Relaxed structures from a DFT study of GaAs (F-43m) with Zr on 3.12% of the Ga sites (6.9×10²⁰ cm⁻³); periodic array of neutral dopants, at the undoped r2SCAN lattice

They can include metastable forms, forms that only their symmetry keeps from distorting, and reference structures, such as a clean host or a free molecule. Many lattices were held, and may come from another functional.

A doped cell (32 As, 31 Ga and 1 Zr atoms, net moment 0.9 μB), relaxed in r2SCAN on the undoped crystal's lattice:
64
Lattice="11.336 0 0 0 11.336 0 0 0 11.336" pbc="T T T"
Ga 8.471 2.864 -0.001
Ga 0.001 5.666 0.001
Ga 5.67 5.665 -0.001
Ga 5.67 11.335 0.001
As 7.085 1.416 1.418
As 4.268 4.265 1.421
As 9.919 4.25 1.417
As 1.418 7.082 1.416
As 7.069 7.067 1.422
As 4.253 9.917 1.416
As 1.499 1.497 1.496
As 9.839 9.836 1.496
Ga 5.673 2.832 2.833
Ga 2.836 5.67 2.832
Ga 8.502 5.662 2.833
Ga 5.665 8.5 2.832
Ga 2.867 -0.001 2.865
Ga 0.003 2.865 2.866
Ga 0.001 8.468 2.866
Ga 8.472 11.334 2.866
As 7.086 4.248 4.25
As 4.252 7.083 4.25
As 4.269 1.421 4.266
As 9.92 1.416 4.252
As 1.427 4.265 4.266
As 9.913 7.066 4.266
As 1.418 9.918 4.251
As 7.071 9.909 4.266
Ga 2.836 2.83 5.672
Ga 8.503 2.833 5.663
Ga 0.001 5.665 5.665
Ga 5.669 5.666 5.666
Ga 2.835 8.5 5.661
Ga 8.504 8.499 5.672
Ga 0.001 11.334 5.668
Ga 5.672 11.333 5.665
As 1.418 1.415 7.083
As 7.069 1.423 7.067
As 4.251 4.249 7.083
As 9.914 4.267 7.067
As 1.424 7.065 7.065
As 7.086 7.083 7.083
As 4.271 9.911 7.065
As 9.92 9.917 7.084
Ga 8.47 0 8.468
Ga 5.664 2.832 8.501
Ga 0.001 2.865 8.468
Ga 2.835 5.663 8.5
Ga 8.503 5.67 8.501
Ga 0.001 8.467 8.467
Ga 5.674 8.5 8.5
Ga 2.869 11.331 8.468
As 9.84 1.496 9.838
As 1.5 9.835 9.837
As 4.254 1.415 9.918
As 1.418 4.252 9.917
As 7.07 4.265 9.911
As 4.271 7.066 9.911
As 9.92 7.082 9.918
As 7.084 9.918 9.917
Ga 2.867 2.865 11.332
Ga 2.869 8.466 11.333
Ga 8.47 8.468 11.334
Zr 0.002 11.333 11.334
